Task: estimate the hybrid DFT (HSE06) result for MgCd₂S₂Te [P3m1, trigonal] (at a pressure of 6 GPa).
Answer: relative volume change -9.391 %

Task: estimate the DFT (PBEsol) result for Mg2ZnO3 [Cc] (-2.4% biaxial strain in the (001) plane).
Answer: average volume per atom 11 Å³ per atom

Task: estimate the DFT (PBEsol) result for Tl2YbCl4 [I4/mmm] (on the lattice of Cs2YbCl4).
Answer: lowest zone-centre optic mode frequency (negative when imaginary) -43.98 cm-1

Task: estimate the DFT (PBEsol) result for CoRhPt₄Al₆ [I4/mmm, tetragonal].
Answer: electronic DOS in a window of about ±0.4 eV centered on the Fermi energy 0.377 states/eV per atom, polycrystalline shear modulus in the Voigt-Reuss-Hill approximation 59.77 GPa, Young's modulus (Voigt–Reuss–Hill average) 161.6 GPa, stiffness matrix element C11 271.4 GPa, stiffness matrix element C12 118.9 GPa and stiffness matrix element C13 166.2 GPa

Q: What does TASK give for SrMgNBr [R-3m]?
A: The hole effective mass mh* harmonically averaged over directions is 1.270 mₑ.

Q: What does DFT-LDA give for B₄PAsSb₂ [Amm2, orthorhombic] ((010) in-plane biaxial strain of +1.5%, no out-of-plane cell relaxation)?
A: The calculated band-gap energy is 0.7 eV.

Task: estimate the DFT (r2SCAN) result for Zn₃Si [P6₃/mmc, hexagonal] (at the lattice parameters of Cu₃Si).
Answer: electronic DOS in a window of about ±0.2 eV centered on the Fermi energy 0.303 states/eV per atom

Task: estimate the DFT (r2SCAN) result for CuPS [Pmn2₁, orthorhombic].
Answer: average volume per atom 16 Å³ per atom

Q: What does DFT (PBEsol) give for TiWGe [I4mm, tetragonal]?
A: The electronic DOS in a window of about ±0.2 eV centered on the Fermi energy is 0.471 states/eV per atom, the Fermi velocity averaged over the Fermi surface is 3.426 10⁵ m/s, the polycrystalline shear modulus in the Voigt-Reuss-Hill approximation is 103.6 GPa, the Young's modulus (Voigt–Reuss–Hill average) is 264.6 GPa, the stiffness matrix element C11 is 310.1 GPa and the stiffness matrix element C12 is 146.7 GPa.

Task: estimate the rev-vdW-DF2 result for hexagonal boron nitride (at a pressure of 4 GPa) (remark: without LO-TO splitting).
Answer: highest Γ-point phonon frequency 1356 cm-1
In the lab, BN (hexagonal, AA' stacking, P63/mmc) at ambient pressure shows a highest zone-centre phonon of 1367 cm⁻¹ (infrared spectroscopy).

Task: estimate the optB88-vdW result for Ag2NaLiZn2Se4 [C222].
Answer: average volume per atom 30 Å³ per atom

Q: What does rev-vdW-DF2 give for WTe₃Se₈ [R3̄m, rhombohedral]?
A: The lowest zone-centre optic mode frequency (negative when imaginary) is 47.14 cm-1.